CuBi3 [R-3m], (0001) surface / r2SCAN / adsorption energy of H by r2SCAN 0.39 eV / adsorption energy of OOH by r2SCAN 3.717 eV / adsorption energy of H less that of OOH by r2SCAN -3.32 eV
zircon-type ScAsO4 [I41/amd] / HSE06 / calculated least direct gap 6.00 eV
AgCd₂GaS₄ (silver cadmium gallium sulfide) [I-42m] / r2SCAN / density 4.71 g/cm³ / energy above competing phases 1 meV/atom / cohesive energy 3.17 eV/atom; vs experiment: AgCd2GaS4 (orthorhombic): density 4.726 g/cm³ (from X-ray cell)
kyawthuite (BiSbO₄) / r2SCAN+rVV10 / volume 12.9 Å³ per atom; vs experiment: volume 12.86 Å³/atom (293 K, diffraction)
Cu2HgGeS4 [Pc] / HSE06 / formation energy -0.40 eV per atom
ZnHfN₂ (zinc hafnium nitride) [P3m1] / r2SCANh / calculated band gap 3.32 eV
pyrite-type PtN₂, vanadium dopant on a Pt site / r2SCAN, against HSE06's band edges / defect's donor level, below the conduction-band bottom 2.38 eV / defect's acceptor level, above the valence-band top 0.60 eV / defect's deepest level, from the nearer band edge 0.66 eV
Cr₁₅Ta₁₆O₈₄(SeO₄) [R3m] / r2SCAN+rVV10 / formation energy -2.34 eV per atom
KCa₂Si₃O₈(OH) [P-1], (100) surface plane / r2SCAN / surface energy 0.61 J/m²
Mo₂RuB₂ (molybdenum ruthenium boride) [Pnnm] / r2SCAN / bulk modulus 319 GPa
In₁₇WMo₃O₃₆ (indium tungsten molybdenum oxide) [P1] / r2SCAN / bulk modulus 169 GPa
FeRhSb6 [C2/m], (010) surface / r2SCAN+rVV10 / surface energy 1.00 J/m²